DFT results

MgYScPd3 (I4/mmm) by r2SCAN+D3(BJ) -> atomic volume 18.1 Å3/atom
monoclinic Li$_2$RaGeTe$_3$Se (Cm) by DFT-r2SCAN -> atomic volume 31.9 Å3/atom
orthorhombic Ti$_3$VN$_2$ (Imma) by DFT-r2SCAN -> atomic volume 11.9 Å3/atom
tetragonal Sc$_4$Pd$_4$SnPb (P4/m) by DFT-PBEsol -> atomic volume 18.7 Å3/atom
triclinic Mg$_4$Zn$_4$Te$_3$Se$_5$ (P1) by PET-OMat-S+D3(BJ) (machine-learned potential) -> atomic volume 26.5 Å3/atom
tetragonal MnNiN$_2$ (I$\bar{4}$2d) by DFT-r2SCAN -> atomic volume 9.6 Å3/atom
rhombohedral InGaNAs (R3m) by PET-OMat-S (machine-learned potential) -> atomic volume 19.8 Å3/atom
tetragonal CrIr$_6$Pd (P4/mmm) by DFT-r2SCAN -> atomic volume 14.1 Å3/atom
orthorhombic TaGe$_2$ (Fmmm) by PET-OMat-S (machine-learned potential) -> atomic volume 16.5 Å3/atom; vs measured: TaGe2 (P6222): volume 15.79 Å³/atom (diffraction)
tetragonal CdZn$_4$SSe$_4$ (I$\bar{4}$m2) by Stillinger-Weber (force field) -> atomic volume 23.1 Å3/atom
BaPb4Te5 (Immm) by DFT-HSE06 -> atomic volume 36.4 Å3/atom
tetragonal Pt$_2$PdNi$_6$ (P4$_2$/mnm) by DFT-r2SCAN -> atomic volume 12.3 Å3/atom
monoclinic MgHgZn$_2$Se$_3$S (Cm) by DFT-r2SCAN -> atomic volume 24.3 Å3/atom
tetragonal V$_2$MoSi$_2$ (P4/mbm) by PET-MAD-S 1.6 (machine-learned potential) -> atomic volume 13.5 Å3/atom
orthorhombic BaMgS$_2$ (Pmmn) by PET-OMat-S (machine-learned potential) -> atomic volume 25.9 Å3/atom
Ba2Ag2S2Se (C2/m) by MACE-MPA-0+D3(BJ) (machine-learned potential) -> atomic volume 28.1 Å3/atom